InGa3N4 (P3m1, no. 156)
functional: WC
directionally averaged hole effective mass (harmonic mean): 0.384 mₑ

Sn2SSe (P4/nmm, no. 129)
functional: SevenNet-l3i5 (machine-learned potential)
atomic volume: 26 Å³/atom

Pt2Pd2GeSi3 (Pm, no. 6), uniaxial strain ∥ [001]: +3%
functional: DFT-r2SCAN
a-axis length: 5.611 Å
cell parameter along the b axis: 3.514 Å
cell length c: 12.52 Å
mass density: 10.22 g/cm³
mean nearest-neighbour distance: 2.448 Å
shortest center-to-vertex distance in the Pt coordination polyhedron: 2.417 Å

MgSiAs2 (Pna21)
functional: DFT-PBEsol
formation enthalpy: -0.3 eV per atom

CuTe (copper monotelluride) (P63mc, no. 186)
functional: PET-OMat-S (machine-learned potential)
atomic volume: 25 Å³/atom
measured: CuTe (Pmmn): volume 21.37 Å³/atom (diffraction)

TaNbCN (Pm), +1.5% uniaxial strain along [100]
functional: DFT-r2SCAN
atomic volume: 14 Å³/atom

HfO2 (P42/nmc), +2% biaxial strain in the (001) plane, other dimensions held
functional: DFT-PBE
calculated Eg: 4.4 eV
measured: unstrained HfO2 (amorphous): band gap 5.7 eV (electron energy loss spectroscopy)

CaNiGeH (P4/nmm, no. 129), (100) plane strained biaxially by -1%
functional: PET-OMat-S (machine-learned potential)
energy difference ΔE with respect to the unstrained lattice: 1.074 meV atom⁻¹
average in-plane stress (tensile positive): -1.097 GPa

BaCoOSe (Cmcm, no. 63)
functional: DFT-PBE
density of states within about 0.2 eV of the Fermi energy: 0.495 states/eV per atom
electron spin polarization in an energy window around EF: -92.38 %
maximum local spin moment: 2.197 μ_B

HfPtS2Te2, freestanding sheet
functional: DFT (LDA)
density of states within about 0.2 eV of the Fermi energy: 0.384 states/eV per atom

In4O3 (P21/m, no. 11)
functional: DFT (LDA)
density of states within about 0.4 eV of the Fermi energy: 0.078 states/eV per atom

Ti2Ni (Fd-3m, no. 227), under 3 GPa
functional: DFT-PBEsol
remark: doubtful: the cell may not be fully relaxed
a-axis length: 11.07 Å
mass density: 6.045 g/cm³
mean nearest-neighbour distance: 2.489 Å
shortest center-to-vertex distance in the Ni coordination polyhedron: 2.430 Å
largest Ni–ligand distance in the first coordination shell: 2.845 Å
ΔV/V0: -1.887 %
measured: Ti2Ni (Fd-3m) at ambient pressure: a = 11.319 Å (X-ray and neutron powder diffraction)

BiVO4 (bismuth vanadate) (P-4m2, no. 115), under 10 GPa
functional: rev-vdW-DF2
remark: doubtful: it relaxed to a cell whose proportions differ from the given one's by over 8%
atomic volume: 11 Å³/atom
measured: BiVO4 (Pbcn) at ambient pressure: volume 13.46 Å³/atom (diffraction)

M'-yttrium tantalate (P2/c, no. 13), initial structure: P2/c
functional: DFT-PBEsol
atomic volume: 12 Å³/atom
measured: volume 12.21 Å³/atom (diffraction)

CdCuAl2 (P-3m1)
functional: DFT-PBE
density of states within about 0.2 eV of the Fermi energy: 0.350 states/eV per atom
average band velocity magnitude at EF: 9.909 10⁵ m/s

PbGeP2 (R3m, no. 160)
functional: rSCAN
calculated Eg: 0.3 eV

antifluorite magnesium stannide (Fm-3m, no. 225)
functional: PET-OMat-S (machine-learned potential)
remark: without LO-TO splitting
highest-frequency Γ mode without LO–TO splitting: 205 cm⁻¹
measured: highest zone-centre phonon 221 cm⁻¹ (antifluorite, ceramic, 300 K, Raman spectroscopy)

WPtS2Se2 (P3m1)
functional: r²SCAN+rVV10
remark: doubtful
density of states within about 0.2 eV of the Fermi energy: 0.166 states/eV per atom

Zn3SeTe2 (P3m1)
functional: PET-OMAD-S (machine-learned potential)
formation enthalpy: -0.5 eV per atom

In6P5As (C222, no. 21)
functional: HSE06@PBE
calculated lowest direct bandgap: 1.156 eV

In2CO (P-6m2, no. 187)
functional: MACE-MPA-0 (machine-learned potential)
K0: 96 GPa

AuIn2Sn2Sb (R3m), +1.2% biaxial strain in the (0001) plane
functional: DFT-r2SCAN
ε⊥ (normal to the (0001) plane): -0.990 %

SiGe5N8 (Pm), +1.6% biaxial strain in the (001) plane
functional: DFT-r2SCAN
largest Si–ligand distance in the first coordination shell: 1.800 Å
ε⊥ (normal to the (001) plane): -1.276 %

Hf2TaS3Se3 (P3m1), -1.2% biaxial strain in the (0001) plane
functional: PBE+D3(BJ)
calculated Eg: 0.0 eV